Computed values

When TiS2 (P4_2/mnm) is calculated with GGA-PBEsol (remark: without LO-TO splitting), the highest-frequency Γ mode without LO–TO splitting is 403 cm-1.
We ran r²SCAN+D4 on Bi2S2Se (Immm) (remark: without LO-TO splitting) and found that its highest-frequency Γ mode without LO–TO splitting is 216 cm-1.
We ran MS0 on HfO2 (C2/m) and found that its volume per atom is 14.3 A^3/atom. When HfO2 (P21/c) is measured, the volume is 11.53 Å³/atom (diffraction).
We ran SevenNet-l3i5 (machine-learned potential) on Ta2Mn3Si (R-3m) and found that its elastic stiffness constant C44 is 69.05 GPa, its VRH Poisson's ratio is 0.361, its vL (polycrystal) is 5.324 km s⁻¹, its transverse wave speed cT in a polycrystalline solid is 2.481 km s⁻¹ and its Debye temperature (elastic) is 351.6 K.
When ordered Sn0.75Si0.25O2 (Immm) is calculated with GGA-PBEsol (remark: without LO-TO splitting), the highest-frequency Γ mode without LO–TO splitting is 797 cm-1.
We ran HSE12 on InTi2C (R3m) and found that its density of states within about 0.2 eV of the Fermi energy is 0.195 states/eV per atom and its Fermi-surface average of vF is 6.623 10⁵ m/s.
When ordered GaSe0.5S0.5 (P1) is calculated with rVV10 (remark: doubtful: it relaxed to a cell whose proportions differ from the given one's by over 8%), the highest Γ-point phonon frequency of the simulation cell is 316.9 cm-1 and the enthalpy of mixing ΔH_mix from the R-3m end members GaS and GaSe is 4.010 meV atom⁻¹.
When LaScPt2Ga2 (P-3m1) is calculated with SCAN+rVV10, the volume per atom is 19.4 A^3/atom.
When ordered In0.5Ga0.5N (I-42d) (biaxially strained by -0.5% in the (001) plane) is calculated with HLE16, the calculated band-gap energy is 1.30 eV. When In0.5Ga0.5N (alloy, wurtzite, P63mc) is measured, the band gap is 1.75 eV (film, 295 K, optical absorption).
When B3P2Sb (Imm2) is calculated with PET-OMat-S (machine-learned potential), the volume per atom is 13.6 A^3/atom.
When orthorhombic perovskite BaTiO3 (applied [100]–[001] shear of +1.12%) is calculated with PET-OMat-S+D3(BJ) (machine-learned potential), the energy difference ΔE with respect to the unstrained lattice is 0.200 meV atom⁻¹ and the stress in shear is 0.908 GPa.
When RhSn2 (Fm-3m) (biaxially strained by -2% in the (001) plane) is calculated with rev-vdW-DF2, the lowest zone-centre optic mode frequency (negative when imaginary) is 125.1 cm-1.